Calculated properties

PET-OMAD-S (machine-learned potential) run on RuCu₅ (space group No. 12) finished: G_H = 62.02 GPa, E_Hill = 166.4 GPa, ν (Hill average) = 0.342, speed of sound (longitudinal, polycrystalline) = 5.117 km/s, transverse wave speed c_T in a polycrystalline solid = 2.509 km/s, Θ_D (elastic) = 368.9 K
PET-OMAD-S (machine-learned potential) run on V₄N (space group No. 221) finished: G_H = 55.34 GPa, E_Hill = 153.7 GPa, elastic tensor component C11 = 313.2 GPa, elastic tensor component C12 = 188.6 GPa, elastic tensor component C44 = 51.14 GPa, ν (Hill average) = 0.389
PET-OMAD-S (machine-learned potential) run on MgHg₂SSe₂ (space group No. 36) finished: G_H = 13.45 GPa, E_Hill = 37.08 GPa, ν (Hill average) = 0.379, speed of sound (longitudinal, polycrystalline) = 3.277 km/s, transverse wave speed c_T in a polycrystalline solid = 1.448 km/s, Θ_D (elastic) = 163.1 K
DFT-PBEsol run on Mg2ZnN2 (space group C2/m) finished: G_H = 42.00 GPa, E_Hill = 109.5 GPa, ν (Hill average) = 0.303, speed of sound (longitudinal, polycrystalline) = 6.449 km/s, transverse wave speed c_T in a polycrystalline solid = 3.427 km/s
MACE-MPA-0 (machine-learned potential) run on Zr3Sc5Fe2Co6 (space group C2) finished: G_H = 53.96 GPa, E_Hill = 141.2 GPa, max. Γ phonon freq. (computed cell) = 236.8 1/cm, ΔE_mix vs. I4/mmm Sc₄FeCo₃ and I4/mmm Zr₄FeCo₃ = -30.19 meV per atom, ν (Hill average) = 0.309, speed of sound (longitudinal, polycrystalline) = 5.514 km/s
PET-MAD-S 1.6 (machine-learned potential) run on LiGe₂As₃ (space group No. 44) finished: G_H = 24.05 GPa, E_Hill = 61.78 GPa, ν (Hill average) = 0.284, speed of sound (longitudinal, polycrystalline) = 4.204 km/s, transverse wave speed c_T in a polycrystalline solid = 2.308 km/s, Θ_D (elastic) = 268.9 K
Stillinger-Weber (force field) run on Zn2Cd3HgS4Se2 (space group P1) finished: G_H = 34.35 GPa, E_Hill = 88.03 GPa, max. Γ phonon freq. (computed cell) = 426.4 1/cm, ΔE_mix vs. P1 Cd₃Hg₃S₄Se₂ and P1 Zn₃Cd₃S₄Se₂ = -0.553 meV per atom, ν (Hill average) = 0.281, speed of sound (longitudinal, polycrystalline) = 4.538 km/s
HISS run on Au₃Al₃Se₅S (space group No. 8) finished: G_H = 27.02 GPa, E_Hill = 72.43 GPa, max. Γ phonon freq. (computed cell) = 419.4 1/cm, ΔE_mix vs. R3̄m AuAlS₂ and R3̄m AuAlSe₂ = 7.466 meV per atom, ν (Hill average) = 0.340, speed of sound (longitudinal, polycrystalline) = 4.024 km/s
PET-OMat-S (machine-learned potential) run on NbMo₄ (space group No. 87) finished: G_H = 96.39 GPa, E_Hill = 254.2 GPa, elastic tensor component C11 = 373.9 GPa, elastic tensor component C12 = 179.8 GPa, elastic tensor component C13 = 146.4 GPa, elastic tensor component C33 = 410.2 GPa
PET-MAD-S 1.6 (machine-learned potential) run on ordered NaCdAs₀.₅P₀.₅ (space group No. 115) finished: G_H = 28.47 GPa, E_Hill = 70.92 GPa, ΔE_mix vs. F4̄3m NaCdAs and F4̄3m NaCdP = 2.237 meV per atom, ν (Hill average) = 0.245, speed of sound (longitudinal, polycrystalline) = 4.253 km/s, transverse wave speed c_T in a polycrystalline solid = 2.470 km/s
MACE-MPA-0 (machine-learned potential) run on Ti₂CuAl₃ (space group No. 156) finished: G_H = 33.78 GPa, E_Hill = 90.52 GPa, elastic tensor component C11 = 118.0 GPa, elastic tensor component C12 = 80.89 GPa, elastic tensor component C13 = 66.74 GPa, elastic tensor component C33 = 197.0 GPa
DFT-PBEsol run on NaRhSe2 (space group R3m) finished: G_H = 22.98 GPa, E_Hill = 61.10 GPa, elastic tensor component C11 = 120.3 GPa, elastic tensor component C12 = 45.95 GPa
PET-OMAD-S (machine-learned potential) run on La8AsP3Se4 (space group C2) finished: G_H = 23.37 GPa, E_Hill = 62.87 GPa, max. Γ phonon freq. (computed cell) = 233.4 1/cm, ΔE_mix vs. C2/c La₂AsSe and C2/c La₂PSe = -0.143 meV per atom, ν (Hill average) = 0.345, speed of sound (longitudinal, polycrystalline) = 4.050 km/s
EAM (force field) run on triiron aluminide (space group No. 71) finished: G_H = 72.83 GPa, E_Hill = 187.3 GPa, elastic tensor component C11 = 216.0 GPa, elastic tensor component C12 = 110.5 GPa, elastic tensor component C44 = 90.42 GPa, ν (Hill average) = 0.286 [measured: Fe3Al (DO3, Fm-3m): Young's modulus = 140 GPa (listed for Cr-containing Fe3Al (about 5% Cr, minor Mo, Nb, Zr, B))]
GAM run on Cs2NbSeCl5 (space group I4mm) finished: G_H = 4.17 GPa, E_Hill = 11.17 GPa, elastic tensor component C11 = 18.73 GPa, elastic tensor component C12 = 7.77 GPa, elastic tensor component C13 = 9.33 GPa
PET-MAD-S 1.6 (machine-learned potential) run on Ta₃V₂Re₆Si (space group No. 65) finished: G_H = 101.3 GPa, E_Hill = 263.1 GPa, max. Γ phonon freq. (computed cell) = 269.1 1/cm, ΔE_mix vs. Cmmm V₅Re₆Si and Cmmm Ta₅Re₆Si = 37.45 meV per atom, ν (Hill average) = 0.299, speed of sound (longitudinal, polycrystalline) = 4.621 km/s
PET-OMat-S (machine-learned potential) run on SrNiSi₂ (space group No. 160) finished: G_H = 42.64 GPa, E_Hill = 108.3 GPa, elastic tensor component C11 = 160.0 GPa, elastic tensor component C12 = 78.95 GPa, elastic tensor component C13 = 32.99 GPa, elastic tensor component C33 = 118.4 GPa
MACE-MPA-0 (machine-learned potential) run on ordered Zr₀.₅Ti₂.₅Co₂Si₃ (space group No. 38) finished: G_H = 86.30 GPa, E_Hill = 221.8 GPa, max. Γ phonon freq. (computed cell) = 461.0 1/cm, ΔE_mix vs. Cmcm Zr₃Co₂Si₃ and Cmcm Ti₃Co₂Si₃ = 6.382 meV per atom, ν (Hill average) = 0.285, speed of sound (longitudinal, polycrystalline) = 7.242 km/s
DFT-r2SCAN run on zinc blende indium phosphide (space group No. 216) finished: G_H = 34.73 GPa, E_Hill = 89.12 GPa, elastic tensor component C11 = 98.50 GPa, elastic tensor component C12 = 53.48 GPa, elastic tensor component C44 = 46.45 GPa, ν (Hill average) = 0.283 [measured: shear modulus = 34.3 GPa (isotropic average of measured elastic constants), Young's modulus = 89 GPa, C11 = 101 GPa, C12 = 58 GPa (zincblende), C44 = 46 GPa (cubic ZnS structure), Poisson's ratio = 0.36]
PET-OMat-S (machine-learned potential) run on Sr2Au4ZnAl3 (space group P-4m2) finished: G_H = 16.25 GPa, E_Hill = 45.18 GPa, elastic tensor component C11 = 96.16 GPa, elastic tensor component C12 = 38.80 GPa, elastic tensor component C13 = 67.47 GPa, elastic tensor component C33 = 87.63 GPa
MACE-MPA-0 (machine-learned potential) run on YMnAu4 (space group P4/mmm) finished: G_H = 33.19 GPa, E_Hill = 89.97 GPa, elastic tensor component C11 = 121.2 GPa, elastic tensor component C12 = 89.65 GPa, elastic tensor component C13 = 85.80 GPa, elastic tensor component C33 = 184.0 GPa
PET-OMAD-S (machine-learned potential) run on LaGa₂Al₄ (space group No. 65) finished: G_H = 9.02 GPa, E_Hill = 25.94 GPa, ν (Hill average) = 0.438, speed of sound (longitudinal, polycrystalline) = 4.106 km/s, transverse wave speed c_T in a polycrystalline solid = 1.361 km/s, Θ_D (elastic) = 173.3 K
MACE-MPA-0 (machine-learned potential) run on ordered LaRuSn₀.₅Si₀.₅ (space group No. 99) finished: G_H = 31.09 GPa, E_Hill = 79.29 GPa, elastic tensor component C11 = 134.7 GPa, elastic tensor component C12 = 61.96 GPa, elastic tensor component C13 = 30.74 GPa, elastic tensor component C33 = 64.04 GPa
SevenNet-l3i5 (machine-learned potential) run on AgCu9 (space group P4/m) finished: G_H = 35.60 GPa, E_Hill = 98.43 GPa, elastic tensor component C11 = 176.1 GPa, elastic tensor component C12 = 111.6 GPa, elastic tensor component C13 = 129.7 GPa, elastic tensor component C33 = 160.2 GPa